Computed values

Within r²SCAN, PtPdSi2 [Pmn2_1] is found to have a V/N of 15 Å³ per atom.

In the lab, unstrained TiO2 (anatase, I41/amd) shows a hole mass of 0.8 m_e (298 K). brookite (titanium dioxide) ((001) in-plane biaxial strain of -0.5%) was studied in LAK, where its hole effective mass (harmonic mean over directions) equals 1.483 m_0.

Within r²SCAN, WVO4 [P2_1/c] ((001)-layered antiferromagnetic order) is found to have a net magnetization of 0.0 Bohr magnetons per atom.

Experimentally, HfNi2 (Fd-3m) has a volume of 13.72 Å³/atom (diffraction). C15 HfNi2 was studied in r²SCAN, where its V/N equals 13 Å³ per atom.

A sheet of cadmium iodide (CdI2) was studied in LDA, where its average two-dimensional elastic modulus E2D equals 26.17 N/m.

SnPtS4 [P2/m] was studied in PBE+D3(BJ), where its electron effective mass equals 0.54 m_0.

gamma-lithium orthovanadate ([001] axis strained by +3%, remaining dimensions unchanged) was studied in r²SCAN, where its strain-induced change in total energy equals 2.245 meV per atom and its stress along the uniaxial loading direction (positive for tension) equals 2.713 GPa.

InGaB2N4 [P3m1] was studied in GGA-PBEsol, where its E_f equals -0.2 eV/atom.

BaLiAgGeSe4 [I-4] was studied in GGA-PBEsol, where its V/N equals 25 Å³ per atom.

Within GGA-PBE, MnFe3 [P4/mmm] (-2% biaxial strain in the (110) plane) is found to have a V/N of 11 Å³ per atom.

GaAlPAs [P3m1] (+1% biaxial strain in the (0001) plane) was studied in GGA-PBEsol (remark: doubtful), where its mean high-frequency relative permittivity equals 10.61 and its long-wavelength index of refraction (isotropic average) equals 3.257.

Sr2SeSO6 [Pm] was studied in GGA-PBEsol, where its hole effective mass (harmonic mean over directions) equals 2.721 m_0.

Ge2BiSb3Se8 [C222] was studied in HSEsol (remark: doubtful: the step to a band edge, which was taken from another method's bands, may not hold here), where its calculated bandgap energy equals 0.0 eV.

Within GGA-PBEsol, LiHg6Cd [P4/mmm] is found to have a density of 12.79 g cm⁻³, an average nearest-neighbor distance of 3.081 Å, a lattice parameter along the a axis of 4.407 Å, a c-axis length of 8.843 Å and an average distance from the Hg site to its 12 nearest neighbors of 3.120 Å.

In experiments on Sb2Te3 (R-3m), the highest zone-centre phonon is 165 cm⁻¹ (rhombohedral, Raman spectroscopy). Within r2SCAN+rVV10, Sb2Te3 [R-3m] (remark: without LO-TO splitting) is found to have a highest Γ-point phonon frequency of 173 1/cm.

Within GGA-PBEsol, Ni3Fe [I4/mmm] is found to have a lattice parameter along the a axis of 3.484 Å, a c-axis length of 6.970 Å, a density of 9.101 g cm⁻³, an average nearest-neighbor distance of 2.464 Å, a minimum first-shell distance around Ni of 2.464 Å and a distance from Ni to its farthest first-shell neighbor of 2.464 Å.

NbWSn2S8 [Pmm2] was studied in LDA, where its N(E) within ~0.4 eV of EF equals 0.412 states/eV per atom.

Within HSE06@PBE, Ag2Al2SeS3 [C2] ((001) in-plane biaxial strain of -1.5%) is found to have a calculated lowest direct band-gap energy E_dir of 2.922 eV.

Sc4AlN5 [C2/m] was studied in r2SCAN+rVV10, where its E_f equals -2.0 eV/atom.

InLiO [P4/mmm] (-0.75% biaxial strain in the (001) plane) was studied in SevenNet-l3i5 (machine-learned potential), where its strain-induced change in total energy equals 0.916 meV per atom and its ⟨σ∥⟩ (tension positive) equals -1.478 GPa.

Within BLYP, Nb4AsP3 [C2] ((001) in-plane biaxial strain of +2.4%) is found to have a calculated bandgap energy of 0.0 eV.

Within MACE-MPA-0 (machine-learned potential), KNaS [Pnma] is found to have a V/N of 26 Å³ per atom.

Within PBE+D3(BJ), SnGeCO [P3m1] is found to have an E_f of -0.1 eV/atom.

Mn2Ni [I4/mmm] was studied in LDA (remark: not the ground state), where its calculated bandgap energy equals 0.0 eV.

Within PET-MAD-S 1.6 (machine-learned potential), Ga3As2Sb [I-4m2] is found to have an E_f of -0.4 eV/atom.

Cd5S4Se [Imm2] was studied in r²SCAN, where its V/N equals 26 Å³ per atom.

GaInNSb [P3m1] (at 1.5 GPa) was studied in rVV10, where its lattice parameter along the a axis equals 3.289 Å, its c-axis length equals 26.23 Å, its density equals 6.492 g cm⁻³, its average nearest-neighbor distance equals 2.437 Å, its minimum first-shell distance around Sb equals 2.735 Å and its distance from Sb to its farthest first-shell neighbor equals 3.692 Å.

beta-ditantalum nitride (+1.2% uniaxial strain parallel to [0001]) was studied in GGA-PBE, where its N(E) within ~0.2 eV of EF equals 0.360 states/eV per atom and its stress along the uniaxial loading direction (positive for tension) equals 3.734 GPa.

InAlN2 [Pna2_1] was studied in GGA-PBE, where its V/N equals 13 Å³ per atom.

ZnNi2O4 [Fd-3m] was studied in AM05, where its net magnetization equals 0.3 Bohr magnetons per atom.

Within LDA, CdZn4Se5 [I-4m2] is found to have a lattice parameter along the a axis of 3.997 Å, a c-axis length of 28.48 Å, a density of 5.613 g cm⁻³ and an average nearest-neighbor distance of 2.438 Å.

PtCu4 [R-3m] ((0001) in-plane biaxial strain of +1%) was studied in r²SCAN, where its lattice parameter along the a axis equals 2.662 Å, its c-axis length equals 30.99 Å, its density equals 11.77 g cm⁻³, its average nearest-neighbor distance equals 2.537 Å, its minimum first-shell distance around Cu equals 2.505 Å and its distance from Cu to its farthest first-shell neighbor equals 2.673 Å.